Simulation summary

Formula	Space group	Case	Theory	Volume per atom [A^3/atom]	observed
L12 AuFe3	-	-	PBEsol	12.7	-
InGaAl2N4	Cm	+4.5% uniaxial strain along [001]	PBE	12.5	-
cubic AgGa intermetallic	Pm-3m	-	r2SCAN+D3(BJ)	16.9	volume = 15.94 Å³/atom (diffraction)
tetragonal ZrTiPd2Sn2 intermetallic	P-4m2	at 2 GPa	PET-MAD-S 1.6 (machine-learned potential)	20.2	-